Computed values

When CoTiO3(0001) surface (R-3) (9.2 Å thick film) is calculated with WC (remark: doubtful: it includes the strain energy of another functional's geometry), the surface energy is 1.2 J/m².
We ran DFT (PBEsol) on Se substituting for Cl in Mg2AsCl (P3m1) (under -1.2% of biaxial strain in the (0001) plane (on the ordered crystal's own axes), 11.1% Se) and found that its lattice constant a is 3.984 Å, its lattice constant c is 6.589 Å, its mean distance from the doped site to its nearest neighbour is 2.534 Å and its change in volume per atom is 0.812 %.
We ran DFT (PBEsol) on TiAl4(110) surface (C2/m) (9.0 Å thick film) and found that its work function is 4.2 eV.
When Cs2SnGeBr4Cl2 (Pmmm) is calculated with DFT (PBEsol), the formation energy is -1.3 eV per atom.
When the Hg_Ga defect (next to 1 Ga and 3 Se) in In2Ga2SSe3 (P3m1) (substituted fraction x = 1/8) is calculated with DFT-LDA (remark: doubtful: it includes the strain energy of another functional's geometry), the substitution energy is 1.2 eV.
We ran DFT-LDA on YSn3 (Pm-3m) and found that its mean Fermi velocity is 7.248 10⁵ m/s.
We ran DFT (PBEsol) on AlBN2(11-20) surface (P3m1) (12.8 Å thick film) and found that its surface energy is 0.7 J/m².
When the S_Cl defect in Na2HCl (C2/m) (biaxial ε_∥ = +0.5% in (10-10) ({211} in cubic indices), 1/9 substitution) is calculated with HSE06@PBE, the computed widest gap near the Fermi level is 3.345 eV, the computed gap between filled and empty levels is 1.403 eV, the net spin moment of the cell is 1 μB and the largest spin moment on one atom is 0.401 μB.
We ran DFT-LDA on Ga substituting for Fe (site 2 of 2) in FeCoSi (P-3m1) (under -1.2% of biaxial strain in the (0001) plane (on the ordered crystal's own axes), 25% Ga) and found that its density of states within about 0.4 eV of the Fermi level is 0.678 states/eV per atom, its spin polarisation near the Fermi level is -0.53 %, its net spin moment of the cell is 6.981 μB and its largest spin moment on one atom is 2.868 μB.
We ran SCAN on Sc2YInO6 (R3) (remark: doubtful: it includes the strain energy of another functional's geometry) and found that its energy of mixing from ScInO3 and ScYO3 in the R3c structure is 11.18 meV/atom.
We ran DFT (PBEsol) on Ti3Ta2Si3 (Ama2) and found that its density of states within about 0.4 eV of the Fermi level is 0.766 states/eV per atom.
When InGaO3 (R3c) is calculated with DFT (PBE), the lattice constant a is 5.330 Å and the lattice constant c is 14.04 Å.
We ran r2SCAN meta-GGA on TiNb2MoN4 (P-6m2) and found that its lattice constant a is 2.893 Å and its lattice constant c is 11.42 Å.
We ran HSE06@PBE on the (11-20) surface of CdZnSe2 (R3m) (4.2 Å film) and found that its computed smallest direct gap is 2.953 eV. As measured, bulk CdZnSe2 (alloy, F-43m) has a band gap of 2.1 eV (experimental value quoted from Adachi's 2009 compilation).
We ran DFT (PBE) on ScTi3N4 (Pm-3m) and found that its density is 5.067 g/cm³, its mean distance to the nearest neighbour is 2.156 Å, its lattice constant a is 4.312 Å, its mean distance from Sc to its 6 nearest neighbours is 2.156 Å and its mean distance from Ti to its 6 nearest neighbours is 2.156 Å.
When TaWMo2(110) surface (Fm-3m) (6.8 Å thick film) is calculated with DFT (PBEsol) (remark: doubtful: it includes the strain energy of another functional's geometry), the surface energy is 3.3 J/m².